| Formula | Space group | Case | Functional | Remark | Result | measured |
|---|---|---|---|---|---|---|
| Cd3Zn2S3Se2 | R3m | (11-20) surface, 8.1 Å film | DFT (LDA) | - | IP 6.2 eV | - |
| Cs$_5$RbCl$_6$ | P-3m1, No. 164 | O atom occupying a Cl lattice site (O$_{Cl}$) (site 3 of 3), site fraction 1/18 | DFT-PBEsol | - | unit-cell parameter a 4.813 Å; c-axis lattice parameter 23.48 Å; average distance from the impurity site to the 6 nearest atoms 3.201 Å; per-atom volume change ΔV/V$_0$ -1.836 % | - |
| Pt | - | (001) slab, 6.0 Å thick film | PET-OMAD-S (machine-learned potential) | - | E$_{surf}$ 2.1 J/m2 | Pt (Fm-3m): mean surface energy = 2.28 J/m² (polycrystal) |
| α-V2O5 | Pmmn | neutral V vacancy, 28-atom cell | DFT (LDA) | - | total magnetization of the cell 1 μ_B; maximum spin magnetic moment on a single atom 0.583 μ_B | - |
| Sn$_4$Pt$_4$S$_8$Te$_7$Se | P3m1, No. 156 | - | DFT (LDA) | - | density of states within about 0.4 eV of the Fermi energy 0.378 states/eV per atom | - |
| Bi4Sb2Te9 | - | sheet | DFT-PBEsol | - | unit-cell parameter a 4.304 Å; b 22.44 Å; average nearest-neighbor distance 3.036 Å; distance between the outermost atomic planes 7.550 Å; average distance between Te and its 3 nearest neighbours 3.077 Å | - |
| TaNbP$_2$ | P-6m2, No. 187 | (11-20) slab, 9.9 Å thick film | PET-OMAD-S (machine-learned potential) | - | E$_{surf}$ 2.5 J/m2 | - |
| monoclinic ZrO$_2$ | P2$_1$/c, No. 14 | - | DFT-PBEsol | - | shortest interatomic distance 2.045 Å | - |
| HfO$_2$ | P4$_2$/nmc, No. 137 | neutral O vacancy (V$_{O}$), 24-atom supercell, Hf-rich conditions | PET-OMat-S (machine-learned potential) | - | formation enthalpy 0.9 eV | - |
| Zn$_5$Se$_3$Te$_2$ | Imm2, No. 44 | (100) slab, 4.1 Å thick film | PET-MAD-S 1.6 (machine-learned potential) | - | E$_{surf}$ 0.3 J/m2 | - |
| Sn3SiO8 | R-3 | neutral O vacancy (next to 3 Sn), 24-atom cell | DFT-PBE | - | mean outward displacement of first-shell atoms from the defect site -0.072 Å; maximum change in position of a host atom 0.240 Å | - |
| SnSi$_3$ | P-3m1, No. 164 | neutral Si on the Sn site (Si$_{Sn}$), 32-atom supercell, Sn-rich conditions | DFT-r2SCAN | doubtful: it includes the strain energy of another functional's geometry | formation enthalpy -0.7 eV | - |
| In3P2Sb | Imm2 | (100) surface, 8.7 Å film | DFT-PBE | - | conduction band minimum below the vacuum level 3.9 eV | - |
| Ga$_8$P$_7$N | Fm-3m, No. 225 | - | DFT-PBE | - | density of states within about 0.4 eV of the Fermi energy 0.431 states/eV per atom | - |
| RuFe$_2$ | Fmmm, No. 69 | - | DFT-PBE | - | unit-cell parameter a 2.875 Å; b 4.279 Å; c-axis lattice parameter 12.47 Å; density ρ 9.215 g/cc; average nearest-neighbor distance 2.487 Å; shortest interatomic distance 2.447 Å | - |
| SnGeSeTe | R3m, No. 160 | - | DFT-r2SCAN | doubtful | harmonic mean of the directional hole effective masses 0.186 m0 | - |
| Cd4Se3S | P-43m | Br substituting for S, 1 in 4 | DFT-PBEsol | doubtful: it includes the strain energy of another functional's geometry | substitutional energy 0.4 eV | - |
| m-LaNbO$_4$ | - | - | DFT-PBEsol | - | unit-cell parameter a 7.248 Å; b 11.43 Å; c-axis lattice parameter 5.158 Å; density ρ 6.022 g/cc; average nearest-neighbor distance 1.974 Å; lattice parameter β (conventional cell) 130.2 ° | a = 5.558, b = 11.529, c = 5.201 Å (monoclinic fergusonite, 300 K, I2/a setting, powder XRD, on the paper's own axes), density = 5.906 g/cm³ (monoclinic, powder, X-ray density, XRD unit cell) |
| ZrTi2VC4 | Pmmm | - | DFT-PBE | - | density of states within about 0.4 eV of the Fermi energy 0.323 states/eV per atom | - |
| Ge$_4$SnC$_3$ | P3m1, No. 156 | neutral Sn vacancy (V$_{Sn}$), pure-element reservoirs, 32-atom supercell | AM05 | doubtful: it includes the strain energy of another functional's geometry | formation enthalpy 3.6 eV | - |
| ZnHgTi2O4Cl4 | - | sheet | MACE-MPA-0 (machine-learned potential) | doubtful: the cell and its end members may not have kept one structure | mixing energy relative to isostructural ZnTiO$_2$Cl$_2$ and HgTiO$_2$Cl$_2$ sheets 1.644 meV/atom | - |
| B3 MgO | - | (110) slab, 11.2 Å thick film | DFT (LDA) | - | conduction band minimum below the vacuum level 2.9 eV | MgO (Fm-3m): electron affinity = 0.85 eV |
| AuInO$_2$ | R-3m, No. 166 | N atom occupying an O lattice site (N$_{O}$), dopant: N, 7.14% | DFT-PBEsol | - | density of states within about 0.4 eV of the Fermi energy 0.259 states/eV per atom | - |
| TaNbC2 | R-3m | W substituting for Nb, 1 in 7 | DFT-PBEsol | - | density of states within about 0.4 eV of the Fermi energy 0.344 states/eV per atom | - |